DFT results

## B3PSb2 (P3m1)
DFT (LDA) results
enthalpy of formation: 0.26 eV atom⁻¹

## trigonal MoHfZr (P3m1)
PET-OMAD-S (machine-learned potential) results
enthalpy of formation: 0.02 eV atom⁻¹

## monoclinic Sr6SSe3Te2 (C2/m)
MS-PBEl results
remark: doubtful: it includes the strain energy of another functional's geometry
enthalpy of formation: -2.02 eV atom⁻¹

## trigonal WNbSeTe3 (P3m1)
hybrid DFT (HSE06) results
remark: doubtful: it includes the strain energy of another functional's geometry
enthalpy of formation: -0.44 eV atom⁻¹

## tetragonal Bi2N (I41/amd)
hybrid DFT (HSE06) results
enthalpy of formation: 0.83 eV atom⁻¹

## hexagonal ordered Cs0.5Na0.5YSe2 (P-6m2)
DFT (PBEsol) results
enthalpy of formation: -1.72 eV atom⁻¹

## rhombohedral ordered Cd0.5Zn0.5S0.75Te0.25 (R3m)
SOGGA results
enthalpy of formation: -0.51 eV atom⁻¹

## LaGdLu2Co4Si4 (Imm2)
MACE-MPA-0 (machine-learned potential) results
enthalpy of formation: -0.71 eV atom⁻¹

## tetragonal AlCu2Pt (P4/mmm)
hybrid DFT (HSE06) results
enthalpy of formation: -0.55 eV atom⁻¹

## hexagonal YN (P63/mmc)
RPA@r²SCAN results
enthalpy of formation: -1.79 eV atom⁻¹
observed: YN (Fm-3m): formation enthalpy = -301 kJ/mol (298 K)

## rhombohedral InBiSb2Se6 (R3m)
DFT (LDA) results
enthalpy of formation: -0.32 eV atom⁻¹

## trigonal Sn2SiC (P3m1)
vdW-DF-cx results
remark: doubtful: it includes the strain energy of another functional's geometry
enthalpy of formation: 0.40 eV atom⁻¹

## tetragonal NiCoLaP2 (I-4m2)
DFT (r2SCAN) results
enthalpy of formation: -1.04 eV atom⁻¹

## cubic CuNiTe (F-43m)
DFT (r2SCAN) results
enthalpy of formation: -0.07 eV atom⁻¹

## monoclinic Sn2CdPbTe4 (P2/m)
WC results
remark: doubtful: it includes the strain energy of another functional's geometry
enthalpy of formation: -0.28 eV atom⁻¹

## tetragonal Ga3CuAs2Se2 (P-4m2)
DFT (r2SCAN) results
enthalpy of formation: -0.51 eV atom⁻¹

## tetragonal AlAuCaSi2 (I-4m2)
DFT (r2SCAN) results
enthalpy of formation: -0.42 eV atom⁻¹

## CsBeAs (P-6m2)
DFT (PBEsol) results
enthalpy of formation: -0.34 eV atom⁻¹

## cubic SnTiBa2Se6 (Fm-3m)
DFT (LDA) results
enthalpy of formation: -1.13 eV atom⁻¹

## trigonal VMo3Ta2C3 (P3m1)
DFT (LDA) results
enthalpy of formation: -0.37 eV atom⁻¹

## monoclinic NbTa2C2N (Cm)
optB88-vdW results
remark: doubtful: it includes the strain energy of another functional's geometry
enthalpy of formation: -0.66 eV atom⁻¹

## cubic InZnPdTi (F-43m)
DFT (PBEsol) results
enthalpy of formation: -0.37 eV atom⁻¹

## tetragonal ordered In0.5Ga0.5As (P4/nmm)
hybrid DFT (HSE06) results
enthalpy of formation: -0.02 eV atom⁻¹

## monoclinic Mg4SrO5 (C2/m)
DFT (LDA) results
remark: doubtful: it includes the strain energy of another functional's geometry
enthalpy of formation: -2.98 eV atom⁻¹

## tetragonal MgCs2H4 (I4/mmm)
WC results
enthalpy of formation: -0.28 eV atom⁻¹

## monoclinic BiScNa2S4 (P2/m)
r²SCAN+D3(BJ)-ATM results
enthalpy of formation: -1.51 eV atom⁻¹

## monoclinic AlHg2CuSe3S (Cm)
DFT (r2SCAN) results
enthalpy of formation: -0.52 eV atom⁻¹

## orthorhombic Bi3Sc4Te (Cmmm)
r²SCAN+SOC results
enthalpy of formation: -0.96 eV atom⁻¹

## cubic Ga2La (Fd-3m)
hybrid DFT (HSE06) results
enthalpy of formation: -0.67 eV atom⁻¹
observed: Ga2La (P6/mmm): formation enthalpy = -207 kJ/mol (298.15 K, liquid gallium solution calorimetry)

## rhombohedral GaAl2Sb3 (R3)
optB88-vdW results
enthalpy of formation: -0.24 eV atom⁻¹

## monoclinic GaAl2Ag3O6 (C2/m)
vdW-DF2 results
enthalpy of formation: -1.95 eV atom⁻¹

## Ti4O2PSe (P-6m2)
MACE-MPA-0 (machine-learned potential) results
enthalpy of formation: -1.75 eV atom⁻¹